Si2H6Se (P43212): calculated and measured properties

### Volume
| source | value | notes |
|---|---|---|
| r²SCAN+rVV10 | 14.08 Å³/atom | calculated |
| experiment | 14.95 Å³/atom | diffraction |